Within LDA, the K_Ba defect in Pd2BaAs2 in P4/mmm (25% K doping) is found to have a mean density of states in a window of roughly ±0.4 eV centred on EF of 0.569 states/eV per atom. Within PBE, a neutral N vacancy in AlN in Fm-3m (32-atom cell) is found to have an avg. 1NN radial relaxation around the defect (+ outward, − inward) of -0.001 Å and a largest displacement of a host atom of 0.005 Å. Within rVV10, an atomically thin sheet of 3R-MoS2 (2-layer) (remark: doubtful) is found to have an ionization potential (IP) of 5.6 eV. Measurements on MoS2 (2H monolayer, P63/mmc) find an ionisation energy of 6.02 eV (monolayer, UPS). Within PBE, a neutral Zn vacancy (site 2 of 4) in MgZn2S3 in Cm (36-atom cell) (remark: doubtful: the moment doesn't fit the electron count, so bands are partly filled on this k-mesh) is found to have a total spin moment per cell of 1.806 μB and a maximum atom-resolved spin moment of 0.258 μB. The (100) surface of BiSi2NbO8 in I-4m2 (10.2 Å film) was studied in PBE, where its calculated direct gap Eg,dir equals 1.744 eV. The (010) surface of AgAlO2 in Pna21 (3.4 Å film) was studied in HSE06@PBE, where its calculated direct gap Eg,dir equals 3.005 eV. Within BLYP, NbCoO4(100) surface in C2/m (thickness t = 11.5 Å) (remark: doubtful: it includes the strain energy of another functional's geometry) is found to have a γ_surf of 1.2 J/m². TiGeSi(010) surface in Fdd2 (thickness t = 4.3 Å) was studied in LDA, where its mean distance to the closest neighbouring atom equals 2.466 Å, its height difference between the highest and lowest nuclei in the film equals 2.624 Å and its shortest interatomic distance equals 2.447 Å. Within revTPSS, the (001) surface of MgO in Pm-3n (9.4 Å film) is found to have an ionization potential (IP) of 4.3 eV. In the lab, MgO (Fm-3m) shows an ionisation energy of 6.7 eV (MIES). Ni2PtPdTi4Si4 in Pm was studied in MACE-MPA-0 (machine-learned potential), where its S-wave velocity of the polycrystalline material equals 3.443 km s⁻¹ and its θD from the mean sound velocity equals 472.8 K. Within PET-OMat-S (machine-learned potential), the (010) surface of IrBi2 in P21/c (10.2 Å film) is found to have a γ_surf of 0.6 J/m². Within PBEsol, Li3Sc in Immm is found to have a V/N of 20 Å³/atom. Within r²SCAN, iridarsenite (IrAs2) in P21/c is found to have a formation energy per atom of -0.6 eV atom⁻¹. Within r²SCAN+D3(BJ), the neutral P_i defect in Ru2PSb in Pmn21 (32-atom host supercell) is found to have a mean density of states in a window of roughly ±0.4 eV centred on EF of 0.454 states/eV per atom. Within PET-OMat-S (machine-learned potential), ZnCuS2 in P3m1 is found to have a V/N of 19 Å³/atom. Within LDA, Nb3TaAl4O16 in Immm is found to have a calculated largest Eg near the Fermi energy of 1.284 eV and a calculated HOMO-LUMO gap of 1.284 eV.